Ba2CaAl2Si2 (Immm) was studied in GGA-PBE, where its calculated electronic band gap equals 0.00 eV. Within HSE, Zn2GaSe3Br (P1) is found to have a calculated electronic band gap of 2.75 eV. Within HSE, KAuS (Cmcm) is found to have a calculated electronic band gap of 2.99 eV. Within r²SCAN, NaTaO2 (P63/mmc) is found to have a calculated electronic band gap of 1.83 eV. Ni2Np3B2N3 (I4/mmm) was studied in r²SCAN, where its calculated electronic band gap equals 0.00 eV. Within r²SCAN, Ra5Cl2F8 (R3m) is found to have a calculated electronic band gap of 4.85 eV. Within BEEF-vdW, AcIrGaSn2 (P4/nmm) is found to have a calculated electronic band gap of 0.00 eV. Within HSE, BaHF (F-43m) is found to have a calculated electronic band gap of 4.95 eV. Within r2SCAN+rVV10, tetragonal CsPb2Cl5 is found to have a calculated electronic band gap of 4.21 eV. Experiment gives it an optical gap of 4.27 eV (from a direct Tauc plot, at an unstated temperature, by optical absorption, on a thin single-crystal plate). EuCo2As2 (I4/mmm) was studied in r²SCAN, where its calculated electronic band gap equals 0.00 eV. Y2CF2 (P-3m1) was studied in HSE, where its calculated electronic band gap equals 1.95 eV. Within r²SCAN, LiMgHfPd (P4/nmm) is found to have a calculated electronic band gap of 0.00 eV. Within HSE, ZnP2H2 (P1) is found to have a calculated electronic band gap of 2.82 eV. SmNi2Ge2 (I4/mmm) was studied in r²SCAN (remark: 4f levels left out), where its calculated electronic band gap equals 0.00 eV. KErS2 (R-3m) was studied in HSE (remark: 4f levels left out), where its calculated electronic band gap equals 3.30 eV. La2SbCl2 (P-3m1) was studied in vdW-DF3-opt2, where its calculated electronic band gap equals 0.00 eV. Mg2ScAlO5 (R3m) was studied in DD-r2SCANH, where its calculated electronic band gap equals 7.38 eV. Na4GeO4 (P-1) was studied in HSE, where its calculated electronic band gap equals 4.66 eV. Within HSE, RbCdBr3 (Pnma) is found to have a calculated electronic band gap of 4.09 eV. Li2ZnSiO4 (Pc) was studied in DD-r2SCANH with spin-orbit coupling, where its calculated electronic band gap equals 8.01 eV. ThBrF3 (Pnma) was studied in DD-r2SCANH with spin-orbit coupling, where its calculated electronic band gap equals 6.49 eV. Within r2SCAN+rVV10, LaPt3S4 (C2/m) is found to have a calculated electronic band gap of 0.00 eV. NaMgH3 (Pnma) was studied in HSE, where its calculated electronic band gap equals 4.54 eV. Within r²SCAN, Ca3Ni7In2 (R3m) is found to have a calculated electronic band gap of 0.00 eV. LaRh4In4 (P4/nmm) was studied in r²SCAN, where its calculated electronic band gap equals 0.00 eV. Within HSE, ZnGaON (Pmc21) is found to have a calculated electronic band gap of 1.82 eV. dolomite-type BaSn(BO3)2 was studied in DD-r2SCANH with spin-orbit coupling, where its calculated electronic band gap equals 7.65 eV. K3NbS4 (Pnma) was studied in r2SCAN+rVV10, where its calculated electronic band gap equals 2.68 eV. Within HSE, BaMg2Bi2 (P-3m1) is found to have a calculated electronic band gap of 1.12 eV. Within r²SCAN, Li13MgO6(PO4) (P-4) is found to have a calculated electronic band gap of 4.98 eV. Rh2TiTe4 (C2/m) was studied in r2SCAN+rVV10, where its calculated electronic band gap equals 0.00 eV. CuTaO3 (R-3c) was studied in HSE, where its calculated electronic band gap equals 2.11 eV. In experiments on CuTaO3 (R-3c), the band gap is 2.23 eV (powder, diffuse reflectance).